Experiment gives YSi (Cmcm) a = 4.26, b = 10.53, c = 3.83 Å (orthorhombic Cmcm, 300 K, powder XRD, on the paper's own axes). We ran MS2 on CrB-type yttrium monosilicide and found that its lattice constant a is 4.283 Å, its lattice constant b is 10.510 Å and its lattice constant c is 3.815 Å. In the lab, Rb2AgVS4 (Fddd) shows a = 5.82, b = 13.359, c = 23.184 Å (diffraction, on the paper's own axes). We ran vdW-DF3-opt2 on Rb₂AgVS₄ (space group Fddd) and found that its lattice constant a is 5.758 Å, its lattice constant b is 13.182 Å and its lattice constant c is 22.758 Å. As measured, SrSe (Fm-3m) has a formation enthalpy of -406 kJ/mol (298.15 K). We ran SCAN on rock salt strontium selenide (space group Fm3̄m) and found that its energy of formation is -2.31 eV/atom. When Ce₃Ga₃Ge₂O₁₀S₃ (space group P6̄2c) (geometry: r2SCAN) is calculated with r2SCAN0, the theoretical least direct gap is 4.46 eV. Experimentally, K (Im-3m) has a = 5.25 Å (bcc). When body-centered cubic potassium is calculated with vdW-DF2, the lattice constant a is 5.173 Å. As measured, La3Se4 (I-43d) has a volume of 26.45 Å³/atom (diffraction). When Th3P4-type La₃Se₄ is calculated with vdW-DF2, the volume is 29.6 Å³/atom. Experimentally, Li2Se (Fm-3m) has a volume of 18.05 Å³/atom (diffraction). When antifluorite lithium selenide is calculated with revPBE+D3, the volume is 16.1 Å³/atom. We ran revPBE+D3 on trirutile zinc tantalate and found that its energy of formation is -2.42 eV/atom. When V3Si (Pm-3n) is measured, the bulk modulus is 176 GPa (300 K). When cubic trivanadium silicide is calculated with BLYP, the bulk modulus is 177 GPa. We ran RPBE on dolomite calcium magnesium carbonate and found that its electronic permittivity is 2.69. We ran LDA on ErVO₄ (erbium orthovanadate) (space group I4₁/amd) (remark: 4f levels left out) and found that its theoretical least direct gap is 2.92 eV. Experimentally, Ga2S3 (Cc) has a highest zone-centre phonon of 407 cm⁻¹ (powder, Raman scattering). When α′-gallium(III) sulfide (space group Cc) is calculated with PBEsol, harmonic, on the crystal relaxed again in that (remark: without LO-TO splitting), the top optical phonon is 393 cm-1.